Computed values

Calculations on alpha′-Ag3In [Pm-3m] with HSE12 yield a calculated band gap of 0.00 eV.
Calculations on Se2Br [C2/m] (cell parameters taken from Se2Cl) with rVV10 yield a calculated band gap of 0.24 eV.
Calculations on NaSrAlH6 [F-43m] (applied [001]–[110] shear of +3%) with HSE06 yield a calculated band gap of 3.62 eV.
With HISS+SOC, we obtain for CaAu2Al [P63/mmc] a calculated band gap of 0.00 eV.
With r²SCAN, we obtain for KAgO2 [C2/c] a calculated band gap of 1.57 eV.
With r²SCAN, we obtain for TeI3 [Cm] (cell parameters taken from TeBr3) a calculated band gap of 1.29 eV.
With r2SCAN+D3(BJ), we obtain for In2TeSe [Cm] ([010] axis strained by +3%, remaining dimensions unchanged) (remark: doubtful: it relaxed to a cell whose proportions differ from the given one's by over 8%) a calculated band gap of 0.66 eV.
With HISS, we obtain for cubic perovskite SrFeO3 [Pm-3m] (+4.5% uniaxial strain along [001], other dimensions held) a calculated band gap of 0.00 eV. Measurements on SrFeO3 (Pm-3m) find a band gap of 0.0 eV (film, ellipsometry).
With AM05, we obtain for Y2CN2O2 [P63/mmc] a calculated band gap of 4.04 eV.
With PBEsol, we obtain for ScAgCuCd [F-43m] a calculated band gap of 0.00 eV.
With SG4, we obtain for MoPt2-type VPt2 (-1.5% equibiaxial strain in (010)) a calculated band gap of 0.00 eV.
With r2SCAN+D3(BJ), we obtain for lithium niobate-type ZnGeO3 a calculated band gap of 2.46 eV.
Calculations on BaSr [P-6m2] with HSE06 yield a calculated band gap of 0.00 eV.
With PBEsol, we obtain for Ga2Al2BN5 [Imm2] a calculated band gap of 2.93 eV.
With r2SCAN+D3(BJ), we obtain for La2Pt4ZnAg3 [C222] a calculated band gap of 0.00 eV.
Calculations on CsLiTeCl6 [P312] with PBEsol yield a calculated band gap of 3.09 eV.